First-principles data

Crystal & Space group & Case & Theory & Remark & Result & lab value \\
\hline
Sn3Ge3N8 & C2 & +1% uniaxial strain along [100], other dimensions held & DFT (r2SCAN) & - & E_strained − E_unstrained 0.849 meV per atom; uniaxial tensile stress (negative in compression) 2.588 GPa & - \\
NiCu3Al4 & P4/mmm & -1.5% biaxial strain in the (110) plane & DFT-PBEsol & - & unit cell dimension a 2.933 Å; lattice constant c 11.49 Å; volumetric mass density 6.000 g/cm³; ⟨dNN⟩ 2.486 Å; shortest Al–neighbor distance in the first coordination shell 2.454 Å; first-shell Al bond distance (max.) 2.933 Å & - \\
rutile (titanium dioxide) & - & at 3 GPa & DFT-PBE & doubtful & CBM effective mass 0.86 m_0 & TiO2 (anatase, I41/amd) at ambient pressure: electron mass 1 m_e (single crystal) \\
zincblende boron phosphide & F-43m & - & WC & - & atomic volume 11.6 Å^3/atom & volume 11.68 Å³/atom (diffraction) \\